1. Sc$_6$PdS$_4$ (space group Cmcm, No. 63): r²SCAN V/N 19 Å³/atom
2. ZnBaF$_6$ (space group R$\bar{3}$m, No. 166): r²SCAN V/N 14 Å³/atom
3. RuTaTi$_4$ (space group C2/m, No. 12): r²SCAN V/N 16 Å³/atom
4. PaBeCsSe$_4$ (space group P2$_1$/m, No. 11): r2SCAN+rVV10 V/N 28 Å³/atom
5. ZnAuCu$_{14}$ (space group Amm2, No. 38): r²SCAN V/N 12 Å³/atom
6. Al$_4$Ga$_3$AuCa$_2$ (space group P$\bar{4}$m2, No. 115): r²SCAN V/N 20 Å³/atom
7. TiSb (space group P6$_3$/mmc, No. 194): r²SCAN V/N 22 Å³/atom
8. K2Ni(NO3)4 (space group Cc): r2SCAN+U V/N 14 Å³/atom
9. Pu$_2$YF$_{11}$ (space group Ibam, No. 72): r2SCAN+U V/N 17 Å³/atom
10. Cu$_2$Rb$_3$Cl$_7$ (space group Ccce, No. 68): r2SCAN+U+rVV10 V/N 26 Å³/atom [experimental value: volume 26.95 Å³/atom (diffraction)]
11. CuLaTe$_2$ (space group P2$_1$/c, No. 14): r2SCAN+rVV10 V/N 29 Å³/atom
12. Ba8Fe3N8 (space group C2/m): r²SCAN V/N 22 Å³/atom
13. Sc$_8$OS$_3$ (space group R$\bar{3}$m, No. 166): r²SCAN V/N 19 Å³/atom
14. Zn$_9$AgRh$_2$ (space group P4/mmm, No. 123): r²SCAN V/N 14 Å³/atom
15. C$_{12}$H$_{11}$AgF$_3$N$_3$O$_3$S$_2$ (space group P$\bar{1}$, No. 2): r2SCAN+rVV10 V/N 11 Å³/atom
16. ReY$_2$C$_2$ (space group Pnma, No. 62): r²SCAN V/N 17 Å³/atom
17. PdTe (space group Imm2, No. 44): r²SCAN V/N 23 Å³/atom [experimental value: PdTe (P63/mmc): volume 21.17 Å³/atom (diffraction)]
18. RhNi$_3$La$_4$ (space group Pmm2, No. 25): r²SCAN V/N 23 Å³/atom
19. Zr$_2$GeAs (space group R$\bar{3}$m, No. 166): r²SCAN V/N 20 Å³/atom
20. PdRhLa$_3$ (space group P$\bar{1}$, No. 2): r²SCAN V/N 29 Å³/atom
21. Al$_2$AgLaSi (space group Imm2, No. 44): r²SCAN V/N 20 Å³/atom
22. Co$_8$YCa$_3$P$_8$ (space group P4/mmm, No. 123): r²SCAN V/N 14 Å³/atom
23. UBi2 (space group P4/nmm): r2SCAN+rVV10 V/N 30 Å³/atom [experimental value: volume 29.33 Å³/atom (diffraction)]
24. MgCuSrF$_6$ (space group P$\bar{3}$1c, No. 163): r²SCAN V/N 14 Å³/atom